Simulation summary

With r2SCAN, we obtain for the tetragonal Mg3La4Ge(110) surface (space group P4/mmm, no. 123) (8.3 Å film) a DOS within ~0.2 eV of E_F of 0.912 states/eV per atom.

With HISS, we obtain for a neutral Cu vacancy defect (next to 10 Cu) in triclinic CaCu11Si (space group P-1, no. 2) (26-atom cell) a DOS within ~0.4 eV of E_F of 0.229 states/eV per atom.

Calculations on a neutral Al vacancy defect (next to 1 As and 3 Sb) in monoclinic Ga2AlAsSb2 (space group Pm, no. 6) (24-atom cell, from the pure elements) with OFR2 (remark: doubtful: it includes the strain energy of another functional's geometry) yield a defect formation enthalpy ΔH_f of 2.47 eV.

Calculations on a neutral Pd vacancy (site 4 of 5) in MgSc3Pd12 (space group P4/mmm) (32-atom cell) with PBEsol yield a DOS within ~0.4 eV of E_F of 0.732 states/eV per atom.

Calculations on the tetragonal Au4In2SnSb(100) surface (space group I4/mmm, no. 139) (14.0 Å film) with HISS (remark: doubtful: it includes the strain energy of another functional's geometry) yield a γ_surf of 0.46 J/m^2.

With PET-MAD-S 1.6 (machine-learned potential), we obtain for the tetragonal CaCu4Zn4(101) surface (space group I4/m, no. 87) (15.1 Å film) a γ_surf of 1.29 J/m^2.

Calculations on LuInTeSe (space group Cm) with PET-OMAD-S (machine-learned potential) yield a heat of formation of -0.92 eV per atom.

Calculations on a sheet of rhombohedral ordered Zr0.25Ti0.75Se2 (space group R-3m, no. 166) (1 layer) with r2SCAN+D3(BJ) yield a DOS within ~0.2 eV of E_F of 0.154 states/eV per atom.

Calculations on a (100) slab of orthorhombic GeSe (germanium(II) selenide) (space group Imm2, no. 44) (11.3 Å film) with MS-PBEl yield an electron affinity of 4.11 eV. As measured, GeSe (Pnma) has an electron affinity of 4.27 eV (ionisation energy less the band gap).

Calculations on a (010) slab of orthorhombic USi (uranium monosilicide) (space group Pnma, no. 62) (5.2 Å film) with BEEF-vdW yield a DOS within ~0.2 eV of E_F of 1.714 states/eV per atom, a spin polarization ratio near the Fermi energy of 45.64 % and a maximum local spin moment of 1.921 μ_B.

Calculations on Zn replacing Al in gadolinium orthoaluminate perovskite (space group Pnma, no. 62) (1 in 8) with r2SCAN0 yield a calculated maximum gap around the Fermi energy of 5.839 eV, a calculated HOMO-LUMO gap of 1.748 eV, a total magnetization of the cell of 57 μ_B and a maximum local spin moment of 6.961 μ_B. Measurements on undoped GdAlO3 (Pnma) find an optical gap of 7.08 eV (host exciton energy).

With PBEsol, we obtain for Cd replacing Al (site 1 of 3) in monoclinic ordered Ga0.25Al0.75Sb (space group Cc, no. 9) (1 in 12) a substitutional energy of 0.70 eV.

With HSE06, we obtain for monoclinic K2SrZn2S4 (space group C2/m, no. 12) a shortest interatomic distance d_min of 2.282 Å.

Calculations on Cl replacing N in tetragonal CaRhN (space group P4/mmm, no. 123) (1 in 8) with r2SCAN+rVV10 yield a DOS within ~0.4 eV of E_F of 0.408 states/eV per atom.

With AM05, we obtain for a neutral S vacancy defect in rhombohedral Rh3InPbS2 (space group R-3m, no. 166) (28-atom cell, from the pure elements) (remark: doubtful: it includes the strain energy of another functional's geometry) a defect formation enthalpy ΔH_f of 2.80 eV.

With TASK, we obtain for the orthorhombic Mg2TaN3(100) surface (space group Cmc21, no. 36) (5.1 Å film) an electron affinity of 0.66 eV.

With PBEsol, we obtain for triclinic Cu3Mo2O9 (space group P-1, no. 2) (remark: doubtful: the cells may be in different spin or electronic states, so their differences needn't come from the stated change) a DOS within ~0.4 eV of E_F of 0.227 states/eV per atom, a spin polarization ratio near the Fermi energy of -10.42 % and a maximum local spin moment of 0.502 μ_B. Experiment gives Cu3Mo2O9 (monoclinic P2_1/m, P21/m) an ordered moment of 0.57 μB (for Cu, 1.6 K, neutron powder diffraction).

Calculations on vanadium replacing Cu (site 1 of 2) in orthorhombic BaCu3O4 (space group Cmmm, no. 65) (1 in 12) with PBEsol yield a substitutional energy of -2.33 eV.

Calculations on a neutral Pt vacancy defect (site 1 of 4) in tetragonal Ti2Pt9Ge (space group P4/mmm, no. 123) (24-atom cell, from the pure elements) with PBEsol yield a defect formation enthalpy ΔH_f of 0.91 eV.

With PBEsol, we obtain for monoclinic Rh2CoSe6 (space group C2/m, no. 12) a calculated E_g of 0.00 eV.

Calculations on monoclinic Ag2GeTe3 (space group Cc, no. 9) with PBEsol yield a heat of formation of -0.02 eV per atom.

With HISS, we obtain for Pt replacing Pd (6-fold site) in cubic La6Pd13Zn4 (space group Im-3m, no. 229) (1 in 26) a DOS within ~0.4 eV of E_F of 0.315 states/eV per atom.

Calculations on the tetragonal LaPtAs(110) surface (space group I41md, no. 109) (5.9 Å film) with TM (remark: doubtful: it includes the strain energy of another functional's geometry) yield a γ_surf of 1.13 J/m^2.

With rev-vdW-DF2, we obtain for a sheet of monoclinic Hf2VS2Se4 (space group Cm, no. 8) (2 layers) a magnetic moment of 0.13 μ_B/atom.

With LDA, we obtain for the orthorhombic Ta2InSe2S2(100) surface (space group Imm2, no. 44) (6.8 Å film) (remark: doubtful: it includes the strain energy of another functional's geometry) a γ_surf of 1.11 J/m^2.

With PET-OMat-S (machine-learned potential), we obtain for monoclinic Zr3TiMo4Ge4 (space group Pm, no. 6) an isotropic aggregate V_S of 3.412 km s⁻¹ and a Θ_D (elastic) of 437.2 K.

With HSE06, we obtain for the trigonal SrMgAu2Ge2(11-20) surface (space group P-3m1, no. 164) (4.4 Å film) a DOS within ~0.2 eV of E_F of 0.276 states/eV per atom.

Calculations on cubic CoIr3 (space group Pm-3m, no. 221) with vdW-DF2 yield a DOS within ~0.4 eV of E_F of 1.433 states/eV per atom.

With PET-OMAD-S (machine-learned potential), we obtain for monoclinic Sc6Sb5Se (space group C2/m, no. 12) a heat of formation of -1.12 eV per atom.

With mBEEF, we obtain for trigonal Rh7Pt2 (space group P-31m, no. 162) a DOS within ~0.2 eV of E_F of 1.391 states/eV per atom.

With PBEsol, we obtain for Pb3SnSSe3 (space group Cm) (remark: doubtful: it relaxed to a cell whose proportions differ from the given one's by over 8%) a shear modulus (VRH average) of 30.41 GPa, a VRH Young's modulus of 76.98 GPa, a polycrystalline Poisson's ratio ν (Hill average) of 0.266, a longitudinal acoustic velocity (polycrystalline average) of 3.514 km s⁻¹, an isotropic aggregate V_S of 1.985 km s⁻¹ and a Θ_D (elastic) of 218.7 K.

With r2SCAN, we obtain for Re substituting for In in delafossite CuInO2 (space group R-3m) (1 in 7) a unit-cell edge length a of 3.313 Å, a c-axis lattice parameter of 17.31 Å, an average bond length at the dopant site (6 nearest neighbors) of 2.047 Å and a volume change per atom of 0.269 %.